First-principles data

Ca₂O (R3̄m); PBE+D3(BJ); average volume per atom 20.9 A^3/atom
V₄GeSn₃ (Cm); r2SCAN; crystallographic density D_x 6.605 g cm⁻³; mean NN distance 2.564 angstrom; unit-cell parameter a 8.365 angstrom; cell length b 5.557 angstrom; unit cell dimension c 6.893 angstrom; conventional-cell β 96.99 degrees
CdMg₃S₂Se₂ (Cmm2), +0.75% biaxial strain parallel to (001); PET-OMAD-S (machine-learned potential); average volume per atom 24.9 A^3/atom
Sr₂NbZrO₆ (P4/mmm); PBE; electronic density of states near the Fermi level (within about 0.2 eV) 0.210 states/eV per atom
ScIn₂GaN₄ (Cmmm), -1.2% biaxial strain parallel to (001); PBE; m_e* 0.13 m_e
BaCl2 (P-62m), -2% uniaxial strain along [0001]; PBEsol; average volume per atom 28.2 A^3/atom; vs experimental value: unstrained BaCl2 (Fm-3m): volume 32.95 Å³/atom (diffraction)
HfSeS (P3m1); r2SCAN; calculated band gap E_g 1.08 eV
Na₂InCrO₄ (C2/m); PBE (remark: without LO-TO splitting); top zone-centre optical mode 504 cm-1
Cd₅SSe₄ (R3m); LDA; heat of formation -0.55 eV per atom
TiMoS₄ (P6̄m2), -1.5% biaxial strain parallel to (0001); r²SCAN+D3(BJ) (remark: doubtful); electronic density of states near the Fermi level (within about 0.2 eV) 0.127 states/eV per atom
GePb₃C₃Sn (Pm); PBEsol; mean distance between the Pb site and its first-shell neighbors 2.337 angstrom
Pb₃ZrTi₂O₉ (Cm); r2SCAN; m_h* (harmonic average over directions) 0.567 m_e
PdTe₂ (Pa3̄); PET-OMAD-S (machine-learned potential); average volume per atom 23.8 A^3/atom; vs experimental value: PdTe2 (P-3m1): volume 23.90 Å³/atom (113 K, diffraction)
wurtzite MgTe (P63mc); PBE (remark: without LO-TO splitting); top zone-centre optical mode 255 cm-1
TiSnS₃Se, nanosheet, +2% equibiaxial in-plane strain; r²SCAN+rVV10; electron work function 6.17 eV
W (Im-3m); PBEsol; average volume per atom 15.7 A^3/atom; vs experimental value: volume 15.85 Å³/atom (298 K, diffraction)